Simulation summary

PET-OMat-S (machine-learned potential) run on Hf2 Nb1 Y1 (Pmm2) finished: formation energy = 0.22 eV per atom
r²SCAN run on Ba3 F2 Fe2 O5 (I4/mmm) finished: largest spin moment on one atom = 3.900 μB
GGA-PBE run on Ag4 S1 Se1 (Amm2) (remark: without LO-TO splitting) finished: highest zone-center phonon frequency = 295 cm⁻¹
r²SCAN run on W4S3Se5 (P3m1), +2% biaxial strain in the (0001) plane, other dimensions held finished: theoretical band gap = 0.53 eV
PBE+D3(BJ) run on Cl4 Li1 N4 Zr4 (R-3m), +0.75% (0001) biaxial strain finished: theoretical band gap = 0.00 eV
r²SCAN run on monoclinic silver orthovanadate finished: volume = 14.5 Å³ per atom [measured: volume 14.55 Å³/atom (153 K, diffraction)]
EAM (force field) run on TaWCo6 (P-6m2), +1.5% biaxial strain in the (0001) plane, other dimensions held finished: energy relative to the unstrained cell = 8.469 meV/atom, mean in-plane stress, positive in tension = 7.152 GPa
MACE-MPA-0 (machine-learned potential) run on Cu2 Mg1 S4 Si1 (P-3m1) finished: lowest optical phonon at the zone centre (negative if imaginary) = 11.29 cm⁻¹
LDA run on In4 Pd3 (I4/mmm), in the Ag3In4 lattice finished: mean distance to the nearest neighbour = 2.826 Å, mean distance from the Pd site to its 12 nearest neighbours = 2.917 Å
PET-OMat-S (machine-learned potential) run on Ag1 Te2 Y1 (P-4m2), at a pressure of 1 GPa finished: volume = 36.6 Å³ per atom
GFN1-xTB (tight binding) run on Ge3 Si5 Sn2 (R3m), -0.75% (0001) biaxial strain finished: volume = 24.4 Å³ per atom
GGA-PBEsol run on Al1 As1 Ga1 Sb1 (R3m) finished: volume = 26.0 Å³ per atom
GGA-PBEsol run on Co4NiGe (P-6m2), at 5 GPa finished: volume = 10.7 Å³ per atom
SevenNet-0 (machine-learned potential) run on TaSiC2 (P63mc) (remark: without LO-TO splitting) finished: highest zone-center phonon frequency = 792 cm⁻¹
MACE-MPA-0 (machine-learned potential) run on Co1 Cu1 Fe2 (Pmmm) finished: formation energy = 0.09 eV per atom
GGA-PBE run on Co1 Fe3 Ni2 (P4/mmm), +1% (001) biaxial strain finished: strain normal to the (001) plane = -1.222 %